α-SnS (Pnma); r²SCAN50; calculated Eg^dir: 3.654 eV [observed: smallest direct gap = 1.3 eV (alpha-SnS, orthorhombic Pnma, single crystal, 300 K, spectroscopic ellipsometry)]
ordered Cd₀.₂₅Zn₀.₇₅Se (Pm, monoclinic), at the lattice parameters of MgZn₃Se₄; HSE; calculated Eg^dir: 2.169 eV [observed: Cd0.25Zn0.75Se (alloy, F-43m): band gap = 2.46 eV (film, 15 K, photoluminescence)]
Ga₃In₂P₄Sb (R3m, rhombohedral), biaxial ε∥ = +0.8%, (0001) plane; HSE; calculated Eg^dir: 0.345 eV; energy relative to the unstrained structure: 1.473 meV atom⁻¹; direction-averaged in-plane stress σip (positive for tension): 1.211 GPa
ramsdellite TiO2 (Pnma), on the lattice of ZrO2; HISS+SOC; calculated Eg^dir: 5.276 eV [observed: unstrained TiO2 (anatase, I41/amd): smallest direct gap = 3.5 eV]
CsB₂NbO₆ (R-3m, rhombohedral); evGW0@r²SCAN; calculated Eg^dir: 4.568 eV
ordered InP₀.₄As₀.₆ (Imm2, orthorhombic); HSE; calculated Eg^dir: 0.760 eV [observed: InP0.4As0.6 (alloy, F-43m): band gap = 0.79 eV (film, 77 K, photoluminescence)]
TlAuScLi (F-43m, cubic); HSE; calculated Eg^dir: 1.210 eV
barium metasilicate (BaSiO₃) (Pm-3m, cubic), at the lattice parameters of SrSiO₃; GGA-PBEsol; calculated Eg^dir: 2.905 eV
hexabromodisilane (SiBr₃) (R-3, rhombohedral), under 3 GPa; GW (G0W0@HSE06); calculated Eg^dir: 6.674 eV
chalcopyrite-type CuPN₂; evGW@r²SCAN; calculated Eg^dir: 3.506 eV
Mg2Zn2S3Te (R3m), +1.5% biaxial strain in the (0001) plane; HSE; calculated Eg^dir: 1.318 eV; energy relative to the unstrained structure: 3.524 meV atom⁻¹; direction-averaged in-plane stress σip (positive for tension): 1.560 GPa
Al₂AgAsSe₂ (I-4m2, tetragonal); HSE; calculated Eg^dir: 1.887 eV; directionally averaged hole effective mass (harmonic mean): 0.393 m_0
SnZn₂Se₄ (I-4, tetragonal), under 3 GPa; DD-RSH-CAM; calculated Eg^dir: 2.104 eV
HfLa₂MgO₆ (R3, rhombohedral); DD-RSH-CAM; calculated Eg^dir: 7.705 eV
AuNaRb₂O (P4/mmm, tetragonal), at the lattice parameters of K₂NaAuO; SCAN0; calculated Eg^dir: 2.401 eV
AuLaO₂ (R-3m, rhombohedral), under 12 GPa; DFT-LDA; calculated Eg^dir: 2.355 eV
Ga₅InP₆ (R3, rhombohedral); mBJ; calculated Eg^dir: 2.156 eV
cristobalite-type germania (P4₁2₁2, tetragonal), biaxial ε∥ = +3%, (110) plane; DFT-LDA; calculated Eg^dir: 3.646 eV [observed: unstrained GeO2 (rutile, P42/mnm): band gap = 4.68 eV (10 K, optical absorption)]
HfS2 (P63mc); DFT-LDA; calculated Eg^dir: 1.703 eV
KBaBiI6 (P312); r²SCAN+SOC; calculated Eg^dir: 2.106 eV
Sn2PbGeSe2Te2 (Pm); HISS; calculated Eg^dir: 0.784 eV
Mg₄Hg₂S₃Se₃ (P3m1, trigonal); PBEsol+D3; calculated Eg^dir: 0.757 eV
BiInRb₂Cl₆ (R3, rhombohedral); GGA-PBEsol; calculated Eg^dir: 1.792 eV
LaCu4In (F-43m), +1% biaxial strain in the (001) plane; HSE; calculated Eg^dir: 0.588 eV; energy relative to the unstrained structure: 1.236 meV atom⁻¹; direction-averaged in-plane stress σip (positive for tension): 1.146 GPa
yttrium oxybromide (YOBr) (R-3m, rhombohedral); PBEsol+D3(BJ); calculated Eg^dir: 4.121 eV
Ca₂BaAs₂ (P-3m1, trigonal); DFT-LDA; calculated Eg^dir: 1.411 eV
GaBAs₂ (P-4m2, tetragonal), under 12 GPa; AM05 (remark: doubtful: the gap is so narrow that the bands may be crossed or inverted); calculated Eg^dir: 0.414 eV
MoAl₂Ba₃O₉ (P-3m1, trigonal), under 2 GPa; GGA-PBEsol; calculated Eg^dir: 1.740 eV
K₂Rb₃CsAs₂ (P3m1, trigonal), ε_[0001] = -1%, uniaxial; HSE; calculated Eg^dir: 0.679 eV
strontium peroxide (SrO₂) (C2/c, monoclinic); GLLB-SC; calculated Eg^dir: 5.977 eV
Pb₂AlFe₄V (R-3m, rhombohedral); HSE; calculated Eg^dir: 1.172 eV
ZnGeO3 (R-3), on the lattice of ZnHfO3; HSE; calculated Eg^dir: 2.687 eV